Calculated properties

SnCd2S2Se (P3m1, #156) was studied in GGA-PBE, where its V/N equals 28.5 Å³ per atom.
rock-salt RbH (Fm-3m) (-2% biaxial strain in the (001) plane) was studied in MACE-MPA-0 (machine-learned potential), where its ΔE vs. the undeformed cell equals 2.859 meV per atom and its average of the two in-plane principal stresses (tension taken as positive) equals -0.916 GPa.
Within PET-OMAD-S (machine-learned potential), IrSi2 (Fm-3m, #225) is found to have a lowest optical phonon frequency at Γ (imaginary shown as negative) of 266.5 cm⁻¹.
Within GGA-PBEsol, PbCdTe2 (P-4m2, #115) (fixed CdHgTe2 cell) (remark: doubtful: the gap is so narrow that the bands may be inverted) is found to have a hole effective mass (harmonic mean over directions) of 0.366 m0.
Within GGA-PBEsol, CaHF (calcium hydride fluoride) (F-43m, #216) is found to have a computed minimum direct band gap of 4.941 eV.
Within GFN1-xTB (tight binding), rock-salt lead selenide (Fm-3m, #225) is found to have a V/N of 26.0 Å³ per atom. As measured, it has a volume of 28.67 Å³/atom (298 K, diffraction).
Within MACE-MPA-0 (machine-learned potential), ordered Si0.5Ge0.25Sn0.25 (R3m, #160) (under biaxial strain of -2.4% in the (0001) plane) is found to have a V/N of 23.6 Å³ per atom.
CoFeMn2 (Pmm2, #25) was studied in GGA-PBEsol (remark: doubtful), where its near-Fermi-level density of states (DOS, window half-width ≈ 0.2 eV) equals 1.103 states/eV per atom and its average Fermi velocity equals 2.838 10⁵ m/s.